Formula, Symmetry, expt., Functional, Theoretical bandgap energy [eV]
MnPt5, Cmmm, -, r2SCAN, 0.0
hexagonal NaNbS2, #194, -, DD-r2SCANH with spin-orbit coupling, 1.2
hexagonal Lu2Ni3Si, #194, -, r2SCAN, 0.0
orthorhombic Zn2VN3, #36, "Zn2VN3 (alloy, P63mc): band gap 2.15 eV (film, optical transmittance edge)", HSE06, 2.4
monoclinic Bi4CrSi5O18, #6, -, HSE06, 3.8
trigonal Ca7FeRu16O48, #162, -, HSE06, 1.0
monoclinic PbMg7Hg8O16, #12, -, r2SCANh, 1.9
rhombohedral LuBiO3, #161, -, HSE06, 4.2
monoclinic ScZrSe6, #6, -, optB86b-vdW, 0.0
hexagonal Mn10Pb3Sn3, #189, -, r2SCAN, 0.0
beta-Ga2Se3, #9, "band gap 1.96 eV (β, 300 K, indirect, electroabsorption)", G0W0 with spin-orbit coupling, 2.4
tetragonal LiMg2GaS4, #121, -, r2SCAN+rVV10, 3.8
tetragonal CaGdMg2, #123, -, r2SCAN+rVV10, 0.0
tetragonal GdCoAl5, #123, -, r2SCAN+rVV10, 0.0
CuAu-I ordered InGaAs2, #115, "Ga0.5In0.5As (alloy, F-43m): band gap 0.72 eV (polycrystal, 300 K, direct, n = 5e16 to 2.5e18 cm-3, photoconductivity)", HSE06, 0.6
monoclinic Sr2Zn2As3, #12, -, HSE06, 0.7